Q: What does DFT-PBEsol give for the (100) surface of orthorhombic Ru2CuAl (space group Pmn21, orthorhombic) (d_slab = 4.3 Å)?
A: The surface energy γ is 1.8 J m-2.

Q: What does SevenNet-l3i5 (machine-learned potential) give for N substituting for O in Cu2O (space group Pn-3m) (1 in 8)?
A: The substitution energy E_sub is 2.8 eV.

Q: What does DFT-PBEsol give for monoclinic In3GaPAs2Sb (space group Pm, monoclinic)?
A: The average distance from Ga to its 4 nearest neighbors is 2.534 Å and the average distance from In to its 4 nearest neighbors is 2.646 Å.

Task: estimate the DFT-PBE result for Ir3TeSe5 (space group Cm).
Answer: near-Fermi-level density of states (DOS, window half-width ≈ 0.4 eV) 0.243 states/eV per atom and E_mix (ref. IrTe2 and IrSe2, both C2/m) 0.272 meV/atom

Q: What does PET-OMAD-S (machine-learned potential) give for P on the S site in orthorhombic Cu2S (space group Cmcm, orthorhombic) (1 out of 8)?
A: The substitution energy E_sub is 0.9 eV.

Q: What does DFT (LDA) give for Ge on the Al site in orthorhombic InGaAlAs3 (space group Pmm2, orthorhombic) (1 out of 4)?
A: The unit-cell parameter a is 4.080 Å, the lattice constant b is 12.31 Å, the c lattice constant is 5.767 Å, the average distance from the impurity site to the 4 nearest atoms is 2.485 Å and the volumetric strain based on volume per atom is 1.330 %.

Task: estimate the DFT-PBEsol result for Cd on the Al site in CsCl-type IrAl (1 out of 16).
Answer: substitution energy E_sub 2.3 eV

Q: What does PBE0@PBE give for orthorhombic Sn2S3Se (space group Pmc21, orthorhombic)?
A: The calculated lowest direct bandgap is 2.260 eV.

Task: estimate the PBE+D3(BJ) result for a two-dimensional (2D) nanosheet of orthorhombic ZnTiO2Cl2 (space group Pmm2, orthorhombic) (3-layer).
Answer: average distance from each atom to its closest neighbor 2.094 Å, z_max − z_min of the atomic positions 21.65 Å and avg. interlayer spacing 8.120 Å

Task: estimate the RPBE result for neutral interstitial Al in hexagonal LaYAl6 (space group P-6m2, hexagonal) (48-atom host supercell).
Answer: near-Fermi-level density of states (DOS, window half-width ≈ 0.4 eV) 0.309 states/eV per atom

Q: What does DFT (LDA) give for Br on the S site (site 1 of 4) in monoclinic Zr3PtS4Te4 (space group Pm, monoclinic) (1 out of 8) (remark: doubtful: it includes the strain energy of another functional's geometry)?
A: The substitution energy E_sub is -0.2 eV.

Task: estimate the DFT (LDA) result for rhombohedral InAlPAs (space group R3m, rhombohedral).
Answer: V/N 23 Å³ per atom

Task: estimate the DFT-PBEsol result for β-Ge3N4.
Answer: V/N 12 Å³ per atom

Q: What does DFT (LDA) give for Si3C (space group Fmm2)?
A: The V/N is 15 Å³ per atom.

As measured, GeSe (Pnma) has a band gap of 1.26 eV (nanostructure, 4 layers, diffuse reflectance).
Task: estimate the PBE0@PBE result for a two-dimensional (2D) nanosheet of orthorhombic GeSe (2-layer).
Answer: calculated energy gap 2.2 eV

Q: What does vdW-DF2 give for monoclinic WP2 (remark: doubtful: it includes the strain energy of another functional's geometry)?
A: The formation energy from the elements is 0.0 eV per atom.

Q: What does WC give for the (010) surface of orthorhombic TiGeSi (space group Fdd2, orthorhombic) (d_slab = 4.3 Å)?
A: The workfunction is 4.2 eV.

Q: What does DFT-PBEsol give for orthorhombic HfPtSi2 (space group Pmn21, orthorhombic) (remark: without LO-TO splitting)?
A: The highest Γ-point phonon frequency is 353 1/cm.

Task: estimate the PBE+D3(BJ) result for Mg substituting for Cu in SnCuO2 (space group P4mm) (1 in 8).
Answer: unit-cell parameter a 3.837 Å, c lattice constant 4.241 Å, average distance from the impurity site to the 4 nearest atoms 2.031 Å and volumetric strain based on volume per atom 2.062 %

Task: estimate the DFT (r2SCAN) result for the (10-10) surface of delafossite PdCoO2 (d_slab = 6.6 Å).
Answer: surface energy γ 2.4 J m-2

Q: What does DFT-PBEsol give for the (111) surface of L12 AlCu3 (space group Pm-3m, cubic) (d_slab = 6.4 Å)?
A: The calculated energy gap is 0.0 eV.

Q: What does DFT-PBE give for a neutral vacancy on the Si sublattice (8-fold site) in orthorhombic TiTaSiGe (space group Pmm2, orthorhombic) (32-atom supercell, referenced to the pure elements) (remark: doubtful: it includes the strain energy of another functional's geometry)?
A: The defect formation enthalpy ΔHf is 1.8 eV.

Q: What does HSE06@PBE give for a two-dimensional (2D) nanosheet of monoclinic In4Se3S (space group Pm, monoclinic) (1-layer-thick film)?
A: The calculated lowest direct bandgap is 2.446 eV.

Q: What does DFT-PBE give for orthorhombic MgHf2O5 (space group Cmcm, orthorhombic)?
A: The Voigt–Reuss–Hill shear modulus is 65.44 GPa, the Young's modulus (Voigt–Reuss–Hill average) is 171.6 GPa, the isotropic Poisson ratio (VRH) is 0.311, the longitudinal wave speed cL in a polycrystal is 5.788 km s⁻¹ and the transverse wave speed cT in a polycrystalline solid is 3.030 km s⁻¹.